Simulation summary

Task: estimate the DFT-r2SCAN result for a thin (10-10)-oriented layer of PtSb (about 11 Å thick, with lead in place of the outermost antimony).
Answer: N(E) within ~0.2 eV of E_F 0.451 states/eV per atom

Task: estimate the RPBE result for the ZnGeN2(0 1 0) surface (P21/c) (6.4 Å thick layer) (remark: doubtful: it includes the strain energy of another functional's geometry).
Answer: surface energy per unit area 1.2 J/m^2

Task: estimate the MACE-MPA-0 (machine-learned potential) result for Rb2Al2As2O7 (Imm2).
Answer: mean atomic volume 19 Å³/atom

Q: What does rev-vdW-DF2 give for an atomically thin sheet of ordered Sn0.5Ge0.5Se (Pmc21) (1L nanosheet)?
A: The ΔE_f is -0.2 eV atom⁻¹.

Task: estimate the DFT-HSE06 result for MgCd2Te3 (P3m1).
Answer: calculated largest gap near E_F 1.778 eV and calculated HOMO-LUMO gap 1.778 eV

Q: What does WC give for the Ni3Al4(0 0 1) surface (C2/m) (9.1 Å thick layer)?
A: The N(E) within ~0.2 eV of E_F is 0.568 states/eV per atom.

Task: estimate the revPBE result for Hf3SnSe2S6 (C2/m) (remark: doubtful: it includes the strain energy of another functional's geometry).
Answer: energy of mixing ΔE_mix (reference states: Sn2SeS3 and Hf2SeS3, both in space group P-3m1) 37.62 meV per atom

Task: estimate the DFT-PBE result for the CoCu(0 0 1) surface (P2/m) (6.1 Å thick layer).
Answer: net spin moment 0.8 μB/atom

Q: What does PET-OMAD-S (machine-learned potential) give for Pb3SSeTe (P3m1)?
A: The bulk modulus B_0 is 48 GPa.

Q: What does DFT-PBE give for neutral Vac_Fe in Fe2Ni (I4/mmm) (27-atom supercell, Ni-rich conditions)?
A: The formation enthalpy is 1.8 eV.

Task: estimate the DFT-PBEsol result for Nb3Co8Al (C2/m).
Answer: ΔE_f -0.3 eV atom⁻¹

Task: estimate the DFT-PBE result for the (001) surface of monoclinic Cr3Se4 (C2/m) (11.4 Å film).
Answer: E_vac − E_F 4.9 eV

Task: estimate the DFT-PBE result for the (11-20) surface of BaAlSiH (P3m1) (6.5 Å film).
Answer: E_vac − E_F 3.8 eV

Q: What does rev-vdW-DF2 give for the ordered TiSe0.5S0.5(1 0 0) surface (Imm2) (8.2 Å thick layer) (remark: doubtful: it includes the strain energy of another functional's geometry)?
A: The surface energy per unit area is 1.7 J/m^2.

Task: estimate the SevenNet-0 (machine-learned potential) result for ordered W0.25Mo0.75 (Cmmm).
Answer: ΔE_f 0.0 eV atom⁻¹

Q: What does DFT-r2SCAN give for an atomically thin sheet of NbWSe4?
A: The length of lattice vector a is 3.406 Å, the b is 5.894 Å and the vertical height h between the lowest and highest atoms is 3.384 Å.

Q: What does DFT-r2SCAN give for the (001) surface of GeSiO4 (P21/c) (9.4 Å film)?
A: The EA is 3.9 eV.

Task: estimate the DFT-PBEsol result for the (0001) surface of C40 TaSi2 (P6222) (6.6 Å film).
Answer: N(E) within ~0.2 eV of E_F 0.858 states/eV per atom

Task: estimate the DFT-PBE result for S_C (site 2 of 2) in W2C (P-31m) (1/9 substitution).
Answer: N(E) within ~0.4 eV of E_F 0.581 states/eV per atom

Q: What does DFT-PBEsol give for low cristobalite (SiO2)?
A: The mean atomic volume is 15 Å³/atom.
In experiments on it, the volume is 14.11 Å³/atom (10 K, diffraction).

Task: estimate the DFT (LDA) result for neutral Vac_Zr in Zr2Ir (I4/mcm) (24-atom supercell, Zr-rich conditions) (remark: doubtful: it includes the strain energy of another functional's geometry).
Answer: formation enthalpy 3.6 eV

Task: estimate the rev-vdW-DF2 result for the ordered Hf0.5Zr0.5C(1 1 0) surface (P4/mmm) (11.5 Å thick layer).
Answer: E_vac − E_F 4.3 eV

Task: estimate the rSCAN result for neutral N_i in TiTaAl6 (Cmmm) (simulation box of 32 atoms).
Answer: N(E) within ~0.4 eV of E_F 0.285 states/eV per atom

Q: What does DFT-PBE give for Cd_Li in LiF2H (R-3m) (1/16 substitution)?
A: The net spin magnetic moment per cell is 1 μ_B and the largest single-site spin moment (m_max) is 0.237 μ_B.

Task: estimate the PBE+D3(BJ) result for Cl substituting for Se (next to 1 Nb and 2 W) in NbWS2Se2 (Pmm2) (25% Cl) (remark: doubtful).
Answer: N(E) within ~0.4 eV of E_F 0.257 states/eV per atom

Q: What does DFT-r2SCAN give for Ti2NbN3 (Pmmm)?
A: The ΔE_f is -1.7 eV atom⁻¹.

Q: What does rigid-ion Morse (force field) give for the clinopyroxene MgGeO3(0 0 1) surface (C2/c) (7.7 Å thick layer)?
A: The surface energy per unit area is 1.7 J/m^2.

Task: estimate the DFT-PBE result for ordered Sn0.25Ge0.75Sb (P-3m1).
Answer: density ρ 6.537 g/cm³, mean NN distance 2.942 Å, length of lattice vector a 4.073 Å, c 14.56 Å, mean bond length at the Ge site for 6-fold coordination 2.931 Å and mean bond length at the Sn site for 6-fold coordination 3.108 Å

Q: What does PW91 give for Hf2TiN2 (P2/m)?
A: The N(E) within ~0.4 eV of E_F is 0.445 states/eV per atom.

Task: estimate the DFT-r2SCAN result for the TiNiGe2(1 0 0) surface (Pmn21) (7.7 Å thick layer).
Answer: N(E) within ~0.2 eV of E_F 0.563 states/eV per atom

Q: What does DFT (LDA) give for the PdNiGeSi(0 1 0) surface (Pmn21) (16.6 Å thick layer)?
A: The surface energy per unit area is 1.7 J/m^2.

Task: estimate the PBE+D3(BJ) result for an atomically thin sheet of SbBr3 (C2/m) (1L nanosheet).
Answer: EA 4.2 eV